DFT results

According to MS2, AlNiRuTi [P4mm, no. 99] has a near-Fermi-level density of states (DOS, window half-width ≈ 0.4 eV) of 0.386 states/eV per atom.
At the LDA level, SnRbCsBr2Cl4 [I-4m2, no. 119] shows a highest Γ-point phonon frequency of the simulation cell of 288.0 cm-1 and a ΔH_mix relative to CsRbSnBr6 (F-43m) and CsRbSnCl6 (F-43m) of 5.124 meV per atom.
At the GGA-PBE level, the (110) face of face-centered tetragonal indium (d_slab = 12.2 Å) (remark: doubtful) shows a near-Fermi-level density of states (DOS, window half-width ≈ 0.2 eV) of 0.540 states/eV per atom.
According to r²SCAN, the (11-20) face of 1H-AlCaSi [P-6m2, no. 187] (d_slab = 10.5 Å) has a work function Φ of 4.2 eV.
At the HSE06 level, Al2YSc3N6 [C2, no. 5] shows a calculated band gap of 2.1 eV.
At the GGA-PBE level, the (11-20) face of GeSi3C3Sn [P3m1, no. 156] (d_slab = 6.8 Å) shows an avg. NN distance rNN of 1.939 Å, a vertical distance between the film's topmost and bottommost nuclei of 6.887 Å and a minimum distance between any two atoms of 1.779 Å.
According to PW91, the (100) face of VTiO4 [Cmmm, no. 65] (d_slab = 13.0 Å) has a work function Φ of 5.7 eV.
According to GGA-PBEsol, the (11-20) surface of SnSi4C3Ge2 [P3m1] (3.5 Å film) has an avg. NN distance rNN of 1.932 Å, a vertical distance between the film's topmost and bottommost nuclei of 3.046 Å and a minimum distance between any two atoms of 1.767 Å.
According to MACE-MPA-0 (machine-learned potential), In2AlGaO6 [R3] has an E_f of -2.1 eV per atom.
At the GGA-PBEsol level, the (010) face of NiPdGeSi [P21/m, no. 11] (d_slab = 5.2 Å) shows a work function Φ of 4.5 eV.
At the GGA-PBE level, Sn3Ge4Si5 [P3m1, no. 156] shows a calculated energy gap between occupied and unoccupied states of 0.000 eV.
According to r²SCAN, a neutral vacant nitrogen site (site 4 of 4) in Ti5Hf2N7 [P-1, no. 2] (supercell of 28 atoms) has a mean radial displacement of the defect's first coordination shell (positive outward) of 0.069 Å and a maximum atomic displacement in the host lattice of 0.088 Å.
At the SevenNet-l3i5 (machine-learned potential) level, the (11-20) face of NiCoAsSb [P3m1, no. 156] (d_slab = 7.4 Å) shows a surface energy per unit area of 0.8 J/m2.
At the GGA-PBE level, iron on the tantalum site in a sheet of WTaSe4 (site fraction 1/6) shows a total spin moment ms of the cell of 0.001 μB and a largest local spin magnetic moment μ_spin of 0.000 μB.
According to HSE06@PBE, a sheet of InGaSeTe [R3m] (2 layers) has a calculated band gap of 0.9 eV.
At the GGA-PBE level, nitrogen on the oxygen site in BiY2O2 [I4/mmm, no. 139] ((001) biaxial strain ε∥ = -0.75% (ordered-cell indexing), 1 of 10 sublattice sites) shows a near-Fermi-level density of states (DOS, window half-width ≈ 0.4 eV) of 0.136 states/eV per atom.
At the GGA-PBEsol level, a neutral germanium-on-silicon antisite in WGeSi [Cmcm, no. 63] (supercell of 36 atoms) shows a mean radial displacement of the defect's first coordination shell (positive outward) of 0.023 Å and a maximum atomic displacement in the host lattice of 0.028 Å.
At the LDA level, Sb substituting for P in LiFeP [P4/nmm] (1 in 8) (remark: doubtful: it includes the strain energy of another functional's geometry) shows a ΔE_sub of 1.9 eV.
At the r²SCAN level, a neutral Al vacancy (site 2 of 3) in ZnAl6 [R-3m] (28-atom cell, Al-rich) (remark: doubtful: it includes the strain energy of another functional's geometry) shows a formation enthalpy of 1.0 eV.
At the PW91 level, Sn substituting for P in Li2PNO2 [Cmc21] (1 in 6) shows a total spin moment ms of the cell of 1 μB and a largest local spin magnetic moment μ_spin of 0.207 μB.
At the GGA-PBEsol level, a (001) surface slab of Mo (molybdenum) (around 11 angstroms thick, outermost molybdenum swapped out for titanium) shows a work function Φ of 3.4 eV.
At the optB88-vdW level, NbTiH4 [R-3m, no. 166] shows a near-Fermi-level density of states (DOS, window half-width ≈ 0.4 eV) of 0.398 states/eV per atom.
According to rVV10, an isolated sheet of WSeTe [P63mc, no. 186] (layer count 3) (remark: doubtful) has an E_vac − E_CBM of 5.2 eV.
According to LDA, phosphorus on the selenium site (3-fold site) in Sc2Se2Te [R3m, no. 160] (25% P-doped, under -1% (0001) epitaxial strain) (remark: doubtful) has a total spin moment ms of the cell of 0.303 μB and a largest local spin magnetic moment μ_spin of 0.178 μB.
At the revPBE level, the (0001) face of alpha-bismuth (d_slab = 7.8 Å) shows a work function Φ of 4.1 eV. In experiments on Bi (R-3m), the work function is 4.4 eV (average over several experimental determinations).
According to r2SCAN+rVV10, a neutral vacant hydrogen site in brucite-type CdH2O2 (30-atom supercell, referenced to the pure elements) has a formation enthalpy of 2.9 eV.
At the GGA-PBEsol level, SnGeSi6 [P-42m] shows a lattice constant a of 5.595 Å and a length of lattice vector c of 5.600 Å.
According to GGA-PBEsol, the (100) face of NbRuSr2O6 [I4/m, no. 87] (d_slab = 5.6 Å) has a magnetic moment of 0.1 μB per atom.
According to LDA, Sr2RbKCl6 [Cmmm, no. 65] has an electron band mass of 0.43 m_0.
According to GGA-PBEsol, the (100) surface of NaFeAs [P4/nmm] (7.9 Å film) (remark: doubtful) has a work function Φ of 3.0 eV. In the lab, NaFeAs (P4/nmm) shows a work function of 2.45 eV (on the (001) face, by laser photoemission, on a cleaved crystal).
According to r2SCAN+rVV10, the (110) surface of TlPbI3 [Cmcm] (17.5 Å film) has an E_vac − E_CBM of 3.5 eV.
According to GGA-PBEsol, the (010) face of AlInO3 [Cc, no. 9] (d_slab = 6.1 Å) has an E_vac − E_CBM of 4.4 eV.